First-principles data

formula & space group & system & functional & volume [Å3/atom] & experiment \\
\hline
Ge$_{3}$O$_{16}$Ti$_{3}$Zn$_{4}$ & R32 & - & DFT-r2SCAN & 11.0 & - \\
CrRhO3 & R-3 & - & DFT-HSE06 & 10.0 & - \\
Al$_{2}$In$_{4}$S$_{9}$ & P2$_{1}$ & - & r2SCAN+rVV10 & 24.1 & - \\
Mn$_{4}$NiSn$_{4}$ & P4/mcc & - & DFT-r2SCAN & 20.9 & - \\
CsNb14P7S14 & P-6 & - & r2SCAN+rVV10 & 22.8 & - \\
BaLi$_{2}$Mg$_{2}$SiTe$_{2}$ & R$\bar{3}$m & - & DFT-r2SCAN & 27.2 & - \\
Na2Al2Si2Te2Se5S & P1 & - & r2SCAN+rVV10 & 27.6 & - \\
KCu15Zn8Si8Te16S16 & P1 & no spin & r2SCANh & 22.3 & - \\
Ni3Sn-type Al$_{3}$La & - & - & DFT-PBEsol & 21.7 & - \\
Mo4RuOsSi2 & P4mm & - & DFT-PBEsol & 14.2 & - \\
Mn$_{5}$O$_{12}$Pb$_{2}$ & P$\bar{1}$ & - & r2SCAN+U+rVV10 & 13.0 & - \\
CsCuS$_{3}$Si & C222$_{1}$ & - & r2SCAN+rVV10 & 25.9 & - \\
S$_{2}$Ta$_{9}$ & I4/mmm & - & r2SCAN+rVV10 & 17.4 & - \\
KO$_{3}$Sn$_{2}$Tl & P2$_{1}$3 & - & DFT-r2SCAN & 21.6 & - \\
inverse spinel Al$_{2}$NiO$_{4}$ & Imma & - & DFT-r2SCAN & 9.3 & - \\
AgNa$_{2}$Te$_{6}$Y$_{3}$ & C2/m & - & r2SCAN+rVV10 & 30.2 & - \\
CaMgTe$_{2}$ & P$\bar{3}$m1 & - & r2SCAN+rVV10 & 29.0 & - \\
CaN$_{2}$Ta & R$\bar{3}$m & - & DFT-r2SCAN & 12.0 & - \\
Sb$_{3}$SiTi$_{5}$ & P6$_{3}$/mcm & - & DFT-r2SCAN & 17.6 & - \\
smithite (AgAsS$_{2}$) & - & - & r2SCAN+rVV10 & 22.8 & volume 20.81 Å³/atom (diffraction) \\
Ge$_{3}$RbSn$_{2}$ & C2/m & - & DFT-r2SCAN & 27.5 & - \\
Hf$_{2}$Li$_{2}$MgN$_{4}$ & P3m1 & - & DFT-r2SCAN & 11.1 & - \\
AcSn3 & P63/mmc & - & DFT-r2SCAN & 30.1 & - \\
F$_{4}$RbSc & Ima2 & - & DFT-r2SCAN & 18.1 & - \\